CdP₂ (space group P6₃/mmc) by DFT (r2SCAN) => formation enthalpy 0.1 eV per atom
CaFI (space group P4/nmm) by SCAN (remark: doubtful: it includes the strain energy of another functional's geometry) => formation enthalpy -3.1 eV per atom
SrMgPdGe2 (space group I-4m2) by hybrid DFT (HSE06) => formation enthalpy -0.6 eV per atom
Hf2NbZn (space group P4/mmm) by hybrid DFT (HSE06) => formation enthalpy 0.0 eV per atom
Z phase (TaCrN) by DFT (LDA) => formation enthalpy -1.0 eV per atom
Ca₂CrMoO₈ (space group I-4m2) by DFT (LDA) => formation enthalpy -2.7 eV per atom
NbWSe₂Te₂ (space group P3m1) by optB86b-vdW (remark: doubtful: it includes the strain energy of another functional's geometry) => formation enthalpy -0.4 eV per atom
LaZrBiO₆ (space group P312) by DFT (r2SCAN) => formation enthalpy -2.6 eV per atom
Cd₃HgSTe₃ (space group R3m) by PET-OMAD-S (machine-learned potential) => formation enthalpy -0.3 eV per atom
Ca₄SiGe (space group R-3m) by hybrid DFT (HSE06) (remark: doubtful: it includes the strain energy of another functional's geometry) => formation enthalpy -0.6 eV per atom
AlB2-type MgB₂ (space group P6/mmm) by RPA@r2SCAN => formation enthalpy -0.2 eV per atom [expt.: formation enthalpy -51.5 kJ/mol (calorimetry)]
AgCd₂GaSe₄ (space group I-42m) by PET-OMat-S+D3(BJ) (machine-learned potential) => formation enthalpy -0.5 eV per atom